First-principles data

At the rVV10 level, monoclinic Bi8Te3S9 in #6 shows a volume of 28.7 Å³/atom. At the revPBE0 level, rhombohedral lithium niobate in #161 shows a calculated direct band gap of 5.932 eV. In experiments on it, the smallest direct gap is 4.12 eV (optical absorption). At the DFT (PBEsol) level, cubic IrZnNaH6 in #216 shows a formation enthalpy of -0.18 eV per atom. At the DFT (PBEsol) level, scheelite scandium vanadate shows an arithmetic mean of the Voigt and Reuss shear moduli of 38.77 GPa, a Hill-averaged Young's modulus of 108.2 GPa, a second-order elastic constant C11 of 298.5 GPa, a second-order elastic constant C12 of 146.8 GPa and a second-order elastic constant C13 of 110.7 GPa.